Calculated properties

According to AM05, CaCu2Zn2 (I4/mmm, No. 139) has a mean atomic volume of 17.0 Å^3/atom.

According to PET-MAD-S 1.6 (machine-learned potential), Sc4AuZn3 (P4/mmm, No. 123) has a mean atomic volume of 18.8 Å^3/atom.

According to PBEsol, ordered Zn0.25Cd0.75S0.5Se0.5 (R3m, No. 160) has a mean atomic volume of 19.9 Å^3/atom.

According to r²SCAN+D4, Ga2NP (Pmn2_1, No. 31) has a mean atomic volume of 15.2 Å^3/atom.

According to r2SCAN, Rh2CuV (Fm-3m, No. 225) has a mean atomic volume of 13.0 Å^3/atom.

According to r2SCAN, In3Ga3Sb2AsP3 (Cm, No. 8) has a mean atomic volume of 26.0 Å^3/atom.

Experiment gives Au5Sn (R32) a volume of 17.88 Å³/atom (diffraction). According to PET-OMAD-S (machine-learned potential), Au5Sn (P-1, No. 2) has a mean atomic volume of 17.9 Å^3/atom.

According to SevenNet-0 (machine-learned potential), Nb2CuCS2 (P3m1) (at 5 GPa) has a mean atomic volume of 14.4 Å^3/atom.